DFT results

* InAuCuBi in P3m1, (11-20) surface, 4.3 Å film: MS-PBEl calculated VBM–CBM gap 0.00 eV
* η-AuSn4(1 0 0) surface in Ccce, 6.6 Å thin film: HSE06 calculated VBM–CBM gap 0.00 eV
* cubic Co-In compound CoIn4 in Pm-3m: rVV10 calculated VBM–CBM gap 0.00 eV
* Cu2TlInTe4 in C2: CAM-B3LYP calculated VBM–CBM gap 2.66 eV
* rhombohedral yttrium rhodium aluminum germanide (YRhAl4Ge2) in R-3m: HSEsol calculated VBM–CBM gap 0.00 eV
* rhombohedral indium aluminum selenide (InAlSe3) in R3m: LDA calculated VBM–CBM gap 0.53 eV
* ZrSe2 in P-6m2, sheet, 1 layer: HSE03 calculated VBM–CBM gap 1.34 eV; vs measured: ZrSe2 (P-3m1): band gap = 1.1 eV (film, doped, 1 layer, 300 K, ARPES)
* Sc3AsS2 in P-3m1, (10-10) surface, 12.9 Å film: r²SCAN calculated VBM–CBM gap 0.00 eV
* tetragonal aluminum antimonide (AlSb) in P42/mnm, (1 0 0)-oriented surface, 7.5 Å thin film: optPBE-vdW (remark: doubtful: the gap is so narrow that the bands may be crossed or inverted) calculated VBM–CBM gap 0.08 eV; vs measured: bulk AlSb (zincblende, F-43m): band gap = 1.58 eV (300 K)
* Hf3ZrC2Sn2 in P3m1, (11-20) surface, 8.3 Å film: vdW-DF2 calculated VBM–CBM gap 0.00 eV
* monoclinic KCdFCl2 in P21/m: HSEsol calculated VBM–CBM gap 5.20 eV
* Ca-Ni-In compound CaNiIn2, (001) thin film, thickness ~8 Å, Sn replacing the outermost In atoms: HSE06 calculated VBM–CBM gap 0.00 eV